[r2SCAN meta-GGA] M'-type yttrium tantalate, shear strain of +1.2% between the [100] and [010] directions: computed band gap = 4.59 eV [experiment: YTaO4 (P2/c): optical gap 5.1 eV (at an unstated temperature, from absorption and luminescence, on a powder)]
[DD-RSH-CAM] CsScS2 (P63/mmc, No. 194), at a pressure of 1.5 GPa: computed band gap = 3.22 eV
[GW (G₀W₀@PBEsol)] ordered AlI0.5Br0.5 (C2/m, No. 12): computed band gap = 1.25 eV
[HSE06 hybrid DFT] Cr2NbVO8 (Pmmm, No. 47), lattice fixed to that of Ti2NbVO8: computed band gap = 0.00 eV
[rMS-RPBEl] TiNi6Si (P4/mmm, No. 123): computed band gap = 0.00 eV
[r2SCAN meta-GGA] HfZr2CoNi2Al3 (Amm2, No. 38), +2% (001) biaxial strain, out-of-plane dimension fixed: computed band gap = 0.00 eV
[GW (G₀W₀@HSE06)] Ta2O5 (C2/m), +1.6% uniaxial strain along [001]: computed band gap = 5.60 eV [experiment: Ta2O5 (phase not stated): band gap 4.0 eV (n-type)]
[HSEsol] PbMgS2 (Pmmn, No. 59): computed band gap = 1.78 eV
[mBEEF] Nb5B6 (Cmmm), -2.4% biaxial strain in the (100) plane: computed band gap = 0.00 eV
[DFT (PBEsol)] MgCd2Te3 (Cm, No. 8), Imm2 ordering: computed band gap = 1.22 eV
[DFT-LDA] TaI3Br (C2/m, No. 12) (remark: doubtful: the gap is so narrow that the bands may be crossed or inverted): computed band gap = 0.07 eV
[DD-RSH-CAM] rhombohedral perovskite potassium niobate: computed band gap = 4.99 eV
[HSE06 hybrid DFT] SnBr2 (tin(II) bromide) (Pnma, No. 62), -3% axial strain in the [001] direction: computed band gap = 3.09 eV [experiment: unstrained SnBr2 (Pnma): band gap 3.4 eV (powder, 300 K, diffuse reflectance)]
[PBE0] fergusonite gadolinium niobate, -1% axial strain in the [010] direction (remark: doubtful: the k-points may have missed a band edge, or a crossing of bands): computed band gap = 5.91 eV [experiment: unstrained GdNbO4 (monoclinic fergusonite, C2/c): band gap 4.93 eV (powder, UV-vis diffuse reflectance)]
[rev-vdW-DF2] ordered VSnS1.5Se2.5 (P3m1, No. 156), ferromagnetic (10-10) sheets with alternating magnetization: computed band gap = 0.00 eV
[DFT (PBEsol)] Ce2MnIr4As3 (P-4m2) (remark: not the ground state): computed band gap = 0.00 eV
[r2SCAN meta-GGA] LaCoH5 (Immm, No. 71), at a pressure of 8 GPa: computed band gap = 0.00 eV
[HSE06 hybrid DFT] Gd3NbO7 (C2221), +3% shear strain between [010] and [100]: computed band gap = 4.16 eV
[DFT-LDA] tetragonal calcium titanate perovskite, +0.8% axial strain in the [100] direction: computed band gap = 2.23 eV [experiment: unstrained CaTiO3 (perovskite, Pnma): band gap 3.49 eV (commercial sample)]
[MVS] Ta3Nb4 (I4/mmm, No. 139): computed band gap = 0.00 eV
[HSE06 hybrid DFT] ordered Ba0.5Sr0.5TiO3 (P4/mmm, No. 123), +1.6% (001) biaxial strain, out-of-plane dimension fixed: computed band gap = 3.14 eV [experiment: Ba0.5Sr0.5TiO3 (alloy, Pm-3m): optical gap 3.2 eV (film, spin-coated at 8000 rpm on Si(100), annealed 850 C, reflectance Tauc plot)]
[HSE06 hybrid DFT] Sr2In6Si (P-3m1, No. 164): computed band gap = 0.00 eV
[DFT (PBEsol)] Cs2UO2Cl4 (cesium uranyl chloride) (C2/m, No. 12), +4.5% (010) biaxial strain, out-of-plane dimension fixed: computed band gap = 2.41 eV
[r2SCAN meta-GGA] CdIn4Sb4S (R3m): computed band gap = 0.00 eV
[HSE06 hybrid DFT] Cu3Se2 (R32, No. 155): computed band gap = 0.00 eV
[DFT (PBEsol)] Ti3Mo3CN2 (P31m), on the lattice of Zr3Ti3CN2: computed band gap = 0.00 eV
[DFT (PBEsol)] ordered GeSe0.5Te0.5, two-dimensional structure, isotropic in-plane strain of -1.5%: computed band gap = 0.40 eV
[r2SCAN meta-GGA] Ta3W3Mo2 (Immm, No. 71), +2.4% axial strain in the [001] direction: computed band gap = 0.00 eV
[HSE06 hybrid DFT] RuVMo2N2 (Amm2, No. 38): computed band gap = 0.00 eV
[HSE06+D3] C34H16 (P21/c, No. 14), ε_biax = -1.5% in the (001) plane: computed band gap = 1.97 eV
[HSE06 hybrid DFT] CsMg2Cd2As3 (Pmmm, No. 47), lattice fixed to that of CsMg2Zn2As3: computed band gap = 1.11 eV
[DFT (PBEsol)] Fe5Co3NiPd (Cm, No. 8): computed band gap = 0.00 eV